Computed values

formula  space group  system  functional  volume [Å³/atom]  lab value
VTa3O10  #6  -  revPBE+D3(BJ)-ATM  13.6  -
hcp Cu  -  -  LDA  11.0  Cu (Fm-3m): volume 11.79 Å³/atom (293 K, diffraction)
NbFeBa2O6  #38  (001) biaxial strain, ε = -1.6%  SevenNet-0 (machine-learned potential)  13.8  -
Rh2S3  #167  under 1.5 GPa  PET-OMat-S (machine-learned potential)  16.3  Rh2S3 (Pbcn) at ambient pressure: volume 15.54 Å³/atom (diffraction)
ordered W0.5Mo0.5N  #9  (001) biaxial strain, ε = -2%  r2SCAN  9.9  -
Li4PCl  #166  (0001) biaxial strain, ε = +1%  MACE-MPA-0 (machine-learned potential)  19.6  -
AgLi2  #191  -  PET-OMat-S (machine-learned potential)  16.3  -
GeSiO4  P-4m2  at 5 GPa  PET-OMat-S (machine-learned potential)  10.7  -